Simulation summary

We ran MACE-MPA-0 (machine-learned potential) on Li2AlBZrO6 (R3m, no. 160) and found that its formation energy is -2.60 eV per atom.
When Si (C2/m) (+1.2% uniaxial strain along [100]) is calculated with PET-MAD-S 1.6 (machine-learned potential), the lowest optical phonon at the zone centre (negative if imaginary) is 123.4 cm⁻¹.
When InGaS2 (P-6m2, no. 187) is calculated with SevenNet-l3i5+D3(BJ) (machine-learned potential), the shear modulus (Hill average) is 12.86 GPa, the Young's modulus (Hill average) is 34.42 GPa, the elastic constant C11 is 75.21 GPa, the elastic constant C12 is 33.05 GPa, the elastic constant C13 is 15.91 GPa and the elastic constant C33 is 50.63 GPa.
When Ag5PS4Cl2 (Amm2, no. 38) ((010)-plane biaxial strain: +0.8%) is calculated with DFT (PBE), the computed smallest direct gap is 1.616 eV.
When ScGa2Al2N5 (P-1) is calculated with HSE06 hybrid DFT, the computed band gap is 3.44 eV.
When YSc2In2N5 (R3m, no. 160) is calculated with DFT (PBEsol), the volume is 12.3 Å³ per atom.
When PbSi5C4Ge2 (Pmm2, no. 25) is calculated with DFT (PBE), the formation energy is 0.44 eV per atom.
When rhombohedral tungsten disulfide (-0.8% axial strain in the [11-20] direction) is calculated with PBE+D3(BJ) (remark: without LO-TO splitting), the highest zone-center phonon frequency is 433 cm⁻¹. Measurements on unstrained WS2 (P63/mmc) find a highest zone-centre phonon of 438.3 cm⁻¹ (powder, 300 K, infrared reflectance).
When PbCdSeTe (R3m, no. 160) (uniaxial strain ∥ [0001]: +1.6%, transverse dimensions constant) is calculated with PET-OMat-S (machine-learned potential), the lowest optical phonon at the zone centre (negative if imaginary) is 40.66 cm⁻¹.
We ran DFT (PBE) on La2ScAlO6 (I4/m, no. 87) ((001)-plane biaxial strain: +3%) and found that its volume is 12.8 Å³ per atom.
When HfZrO4 (P-4m2) (-1.5% biaxial strain in the (001) plane) is calculated with DFT (PBE), the strain normal to the (001) plane is 0.695 %.
We ran rev-vdW-DF2 on HfSSe (P3m1, no. 156) (-1.5% axial strain in the [0001] direction) (remark: without LO-TO splitting) and found that its highest zone-center phonon frequency is 301 cm⁻¹.
When CuAlTi2O6 (R3, no. 146) is calculated with r2SCAN+D3(BJ) (remark: doubtful), the hole mass (harmonic mean over directions) is 5.199 m_e.
When an ultrathin sheet of molybdenum disulfide is calculated with HSE06 hybrid DFT, the ionization potential is 6.34 eV.
We ran PET-OMAD-S (machine-learned potential) on In3AlSb4 (Cm, no. 8) and found that its volume is 33.1 Å³ per atom.
When Pb2HfTiO6 (P4/mmm, no. 123) is calculated with r2SCAN+rVV10 (remark: without LO-TO splitting), the highest zone-center phonon frequency is 777 cm⁻¹.
When Ge3SiC2 (P3m1, no. 156) (at 2 GPa) is calculated with r2SCAN+rVV10, the volume is 14.9 Å³ per atom.
When anti-CdCl2-type cesium oxide (-3.6% (0001) biaxial strain, out-of-plane dimension fixed) is calculated with DFT (PBEsol) (remark: doubtful), the static dielectric constant is 11.3.
When an ultrathin sheet of zinc thiogallate is calculated with DFT (PBE), the ionization potential is 5.32 eV.
We ran DFT (PBE) on CdMnS2 (Cm) (+1.2% uniaxial strain along [100]) and found that its longest distance from Cd to its first shell of neighbours is 2.570 Å and its mean transverse strain is -0.403 %.
When MgLa2O4 (I4/mmm, no. 139) is calculated with LAK, the hole mass (harmonic mean over directions) is 1.925 m_e.
We ran DFT (PBEsol) on CdF2 (P42/mnm) (at 2.5 GPa) and found that its lowest optical phonon at the zone centre (negative if imaginary) is -44.10 cm⁻¹.
We ran PET-OMat-S (machine-learned potential) on Ti4VC5 (R-3m) and found that its lowest optical phonon at the zone centre (negative if imaginary) is 135.7 cm⁻¹.
We ran PBE+U on Ba6Cr2W3O18 (R-3m, no. 166) and found that its volume is 14.0 Å³ per atom.
We ran DFT-LDA on YIn4N5 (I4/m, no. 87) and found that its volume is 12.7 Å³ per atom.
We ran PET-OMat-S (machine-learned potential) on SnZnSSe (P4/mmm, no. 123) and found that its bulk modulus is 54 GPa.
We ran GW (G₀W₀@PBE) on zinc-blende gallium nitride (F-43m, no. 216) (at 1.5 GPa) and found that its computed smallest direct gap is 2.367 eV. Experiment gives GaN (zincblende, F-43m) at ambient pressure a band gap of 3.28 eV (0 K).
We ran AM05 on PbZnTe2 (P-4m2, no. 115) and found that its computed band gap is 0.23 eV.
When Co10Pt5Ni (Pm) is calculated with RPBE, the density of states within about 0.4 eV of the Fermi level is 0.927 states/eV per atom, the spin polarisation near the Fermi level is -59.43 % and the largest spin moment on one atom is 1.827 μB.
We ran DFT (PBEsol) on rhombohedral antimony (R-3m, no. 166) and found that its volume is 29.7 Å³ per atom. As measured, it has a volume of 30.20 Å³/atom (diffraction).
When Co2ZrSnH6 (Amm2, no. 38) (FM state) is calculated with DFT (PBE) (remark: doubtful), the largest spin moment on one atom is 0.385 μB.
We ran DFT (PBE) on GdErV2O8 (I-4m2, no. 119) and found that its formation energy is -2.94 eV per atom.